Computed values

Q: What does DFT (PBEsol) give for trigonal Cd5ZnS2Se4 (P3m1)?
A: The formation energy is -0.58 eV/atom.

Task: estimate the DFT (PBEsol) result for tetragonal niobium phosphide (NbP) (I41md) ((001)-plane biaxial strain: -3%).
Answer: total energy per atom referenced to zero strain 33.83 meV/atom and average of the two in-plane principal stresses (tension taken as positive) -11.76 GPa

Q: What does DFT (PBEsol) give for Ta2Nb2MoRuN6 (P-6)?
A: The formation energy is -0.75 eV/atom.

Q: What does SCAN give for rock-salt HfN (Fm-3m)?
A: The density of electronic states g(E) within roughly 0.2 eV on either side of the Fermi level is 0.295 states/eV per atom and the average band velocity magnitude at E_F is 11.22 10⁵ m/s.

Task: estimate the MACE-MPA-0 (machine-learned potential) result for hexagonal cobalt selenide (CoSe) (P63/mmc).
Answer: atomic volume 15.0 Å^3/atom
In experiments on CoSe (P63/mmc), the volume is 15.12 Å³/atom (diffraction).

Q: What does PET-MAD-S 1.6 (machine-learned potential) give for trigonal Sn3SiGe4 (P3m1) (+3% strain applied along the [0001] axis)?
A: The atomic volume is 27.5 Å^3/atom.

Q: What does DFT (PBEsol) give for CdZnTe2 (P-4m2) (+1.6% uniaxial strain along [001])?
A: The theoretical minimum vertical band gap is 0.817 eV.

Task: estimate the DFT (PBEsol) result for rhombohedral cesium cadmium chloride (CsCdCl3) (R3m) (keeping the CsGeCl3 lattice).
Answer: static ε_r 14.3

Task: estimate the DFT-LDA result for trigonal GeH (P-3m1).
Answer: stiffness matrix element C33 18.34 GPa, stiffness matrix element C44 14.14 GPa and Poisson's ratio ν_H in the Hill approximation 0.187

Task: estimate the DFT (PBE) result for tetragonal Tl2Cd2Cl3I3 (P-4m2).
Answer: hole conductivity effective mass (directional harmonic mean) 0.524 m_0

Task: estimate the r2SCAN meta-GGA result for LaLu2AlO6 (Pmn21).
Answer: electron effective mass m* 0.46 m_0

Q: What does r2SCAN meta-GGA give for KLaCr2O6 (P4/mmm) (at 2 GPa)?
A: The net magnetic moment μ is 0.40 Bohr magnetons per atom.